DFT results

MoSSe, ultrathin sheet by PBE0@PBE => calculated smallest valence-to-conduction band gap at the same k-point 2.712 eV
FO7Ta3 (Cmmm) by HSE06@PBE => calculated smallest valence-to-conduction band gap at the same k-point 4.672 eV
Cs2I3Rb (I4/mmm), +3% uniaxial strain along [001] by GW (G₀W₀@PBE) => calculated smallest valence-to-conduction band gap at the same k-point 6.047 eV
zinc oxide (P42/mnm), -1% uniaxial strain along [001] by GGA-PBE => calculated smallest valence-to-conduction band gap at the same k-point 0.713 eV; vs measured: unstrained ZnO (P63mc): band gap 3.4 eV
As2CaCd2 (P-3m1), +1.5% biaxial strain in the (0001) plane by PBE0 => calculated smallest valence-to-conduction band gap at the same k-point 1.374 eV
corundum-type indium oxide (R-3c) by GGA-PBEsol => calculated smallest valence-to-conduction band gap at the same k-point 1.142 eV; vs measured: In2O3 (cubic bixbyite, Ia-3): band gap 2.9 eV
Al3As2P (Imm2) by B3LYP => calculated smallest valence-to-conduction band gap at the same k-point 3.101 eV
Mg3Pb3S8Zn2 (C2/m), on the lattice of Mg3Cd3Zn2S8 by r²SCAN => calculated smallest valence-to-conduction band gap at the same k-point 1.681 eV
scheelite-type INaO4 (I41/a), at 12 GPa by DFT-LDA => calculated smallest valence-to-conduction band gap at the same k-point 0.931 eV
ZrSnS2Se2 (P3m1) by GW (G₀W₀@PBE) => calculated smallest valence-to-conduction band gap at the same k-point 1.913 eV
Mo4STe7 (Cm), +3% biaxial strain in the (001) plane, other dimensions held by DFT-LDA => calculated smallest valence-to-conduction band gap at the same k-point 0.716 eV
barium aluminum tantalate (P4/mmm), -2% biaxial strain in the (001) plane by RPBE => calculated smallest valence-to-conduction band gap at the same k-point 1.493 eV